With MACE-MPA-0 (machine-learned potential), we obtain for Ni2Pd (space group P2/m) a formation enthalpy of 0.05 eV/atom.
With MACE-MPA-0 (machine-learned potential), we obtain for Ti6C3S2 (space group C2/m) (+2% biaxial strain in the (100) plane) a strain energy per atom of 7.952 meV/atom and a half-trace of the in-plane stress tensor (compression negative) of 4.723 GPa.
Calculations on V2Pt3 (space group Cmcm, no. 63) with PET-OMat-S (machine-learned potential) yield a Voigt–Reuss–Hill shear modulus of 103.0 GPa, a VRH Young's modulus of 265.3 GPa, a polycrystalline Poisson's ratio ν (Hill average) of 0.288, a polycrystalline P-wave velocity of 4.711 km s⁻¹, a transverse sound velocity v_t of the polycrystalline aggregate of 2.571 km s⁻¹ and a Debye temperature from elastic constants of 348.9 K.
With MACE-MPA-0 (machine-learned potential), we obtain for Fe5Ge7 (space group I4mm, no. 107) a volume of 14.5 Å3/atom.
Calculations on zinc selenide (ZnSe) (space group P4_2/mnm, no. 136) (biaxial ε_∥ = +0.75%, (100) plane) with LDA yield a directionally averaged hole effective mass (harmonic mean) of 0.343 m_e. As measured, unstrained ZnSe (zincblende, F-43m) has a hole mass of 0.6 m_e.
With rev-vdW-DF2, we obtain for Ta8SeS3 (space group I4mm, no. 107) (under an applied pressure of 12 GPa) a reflectance (589 nm) of 54.99 %, a 589 nm refractive index of 3.288, an optical constant k at λ = 589 nm of 3.291 and an optical constant k at λ = 193 nm of 2.740.
Calculations on W2VSnTe8 (space group P3m1, no. 156) with rev-vdW-DF2 yield a theoretical band-gap energy of 0.00 eV.
Calculations on Ga3AlO6 (space group Cmc2_1, no. 36) with M06-SX yield a theoretical minimum direct band gap of 4.454 eV. As measured, Al0.5Ga1.5O3 (alloy, monoclinic beta, C2/m) has a band gap of 5.15 eV (film, XPS energy loss onset).
With SevenNet-l3i5 (machine-learned potential), we obtain for Ca2LaLuCu2Se6 (space group Pm) a formation enthalpy of -1.50 eV/atom.
With PET-OMAD-S (machine-learned potential), we obtain for Ge3Sn3Se5Te (space group C2/m, no. 12) a lowest zone-center optical phonon frequency (negative if imaginary) of -103.1 cm^-1.
With r²SCAN, we obtain for InAl2B2BiSb4 (space group Imm2, no. 44) ([001], [100] shear strain component = +2.25%) a DOS near E_F (about ±0.2 eV) of 0.063 states/eV per atom, a strain energy per atom of 1.694 meV/atom and a τ of 0.956 GPa.
Calculations on C6Br6 (space group P2_1/c, no. 14) (biaxial ε_∥ = -0.75%, (100) plane) with CHGNet 0.3.0+D3(BJ) (machine-learned potential) (remark: doubtful: it relaxed to a cell whose proportions differ from the given one's by over 8%) yield a volume of 20.2 Å3/atom.
Calculations on K4HClBr2 (space group P2/m, no. 10) with r²SCAN (remark: doubtful) yield a directionally averaged hole effective mass (harmonic mean) of 5.270 m_e.
Calculations on NbSi3C4 (space group R3m) with PBEsol yield a volume of 11.3 Å3/atom.
With HSE06, we obtain for Sr2BiSbO4BrCl (space group Pm, no. 6) a theoretical band-gap energy of 4.53 eV.
Calculations on V2Fe2PtNi3 (space group I4mm, no. 107) (with the lattice vectors of Mn2Fe2PtNi3) with PBEsol yield a compression modulus of 258 GPa.
With SevenNet-0 (machine-learned potential), we obtain for Fe8Rh3Pt2Ni3 (space group Amm2, no. 38) (remark: doubtful: it relaxed to a cell whose proportions differ from the given one's by over 8%; without LO-TO splitting) a maximum zone-center phonon frequency (no LO-TO splitting) of 304 cm^-1.
With OFR2, we obtain for Cu3Au-type Ni3In ([001], [110] shear strain component = +4.5%) a magnetic moment per atom of 0.19 μB per atom.
With mTASK, we obtain for Mn2RuC6As6 (space group P-31m, no. 162) (remark: not the ground state) a magnetic moment per atom of 0.00 μB per atom.
Calculations on CsKCa2Bi2 (space group P4mm, no. 99) with PBEsol yield a formation enthalpy of -0.73 eV/atom.
Calculations on Fe2MnPd (space group Fm-3m) (at 10 GPa) with PBEsol (remark: doubtful) yield a volume of 11.7 Å3/atom.
Calculations on Hf2Nb2WC5 (space group R3m, no. 160) (biaxial ε_∥ = +0.8%, (0001) plane) with MACE-MPA-0 (machine-learned potential) yield a strain energy per atom of 2.553 meV/atom and a half-trace of the in-plane stress tensor (compression negative) of 4.367 GPa.
Calculations on chalcopyrite magnesium germanium arsenide (under an applied pressure of 0.5 GPa) with HSE06 yield a theoretical band-gap energy of 1.59 eV.
With rev-vdW-DF2, we obtain for FeCoPBr (space group Pmm2) a DOS near E_F (about ±0.2 eV) of 0.696 states/eV per atom and an average electron speed at the Fermi level of 2.236 10⁵ m/s.
Calculations on ZrSnSi2O8 (space group I-4, no. 82) (biaxial ε_∥ = +1.5%, (001) plane) with r²SCAN yield a theoretical minimum direct band gap of 3.537 eV.
Calculations on CuFeBr2I2 (space group P1, no. 1) (biaxial ε_∥ = -1%, (010) plane) with HSE06 yield a theoretical band-gap energy of 2.01 eV.
Calculations on RhNiAl2 (space group Fm-3m) with PBEsol yield a compression modulus of 189 GPa.
With LDA, we obtain for Sr2PdH4 (space group I4/mmm, no. 139) a Debye temperature from elastic constants of 315.9 K.
With r²SCAN0, we obtain for CrNiF6 (space group R-3) (-3% biaxial strain in the (0001) plane) a theoretical minimum direct band gap of 3.795 eV, a largest local spin magnetic moment μ_spin of 1.831 μB, a strain energy per atom of 3.321 meV/atom and a half-trace of the in-plane stress tensor (compression negative) of -1.667 GPa.
With SevenNet-l3i5 (machine-learned potential), we obtain for Zr2AuNiCu2In2 (space group P-4m2, no. 115) a Voigt–Reuss–Hill shear modulus of 25.91 GPa, a VRH Young's modulus of 72.12 GPa, an elastic constant C11 of 146.8 GPa, an elastic constant C12 of 79.78 GPa, an elastic constant C13 of 103.2 GPa and an elastic constant C33 of 131.0 GPa.
With optPBE-vdW, we obtain for Ti3SiGe (space group Cmcm, no. 63) a formation enthalpy of -0.39 eV/atom.
Calculations on SrRu2Ga5 (space group Immm, no. 71) with r²SCAN yield a distance from Sr to its farthest first-shell neighbor of 3.980 Å.